Simulation summary

compound, space group, case, functional, volume [Å³/atom], measured
CaSrHf2O6, P4/mmm, -, MACE-MPA-0 (machine-learned potential), 14, -
B2 AlNi, -, -, r2SCAN meta-GGA, 12, volume = 11.96 Å³/atom (diffraction)
MoWS4, "P-6m2, #187", -, PBE+D3(BJ), 17, -
Cs2Pb2Cl3IBr2, Pmm2, -1% biaxial strain in the (001) plane, DFT (PBEsol), 39, -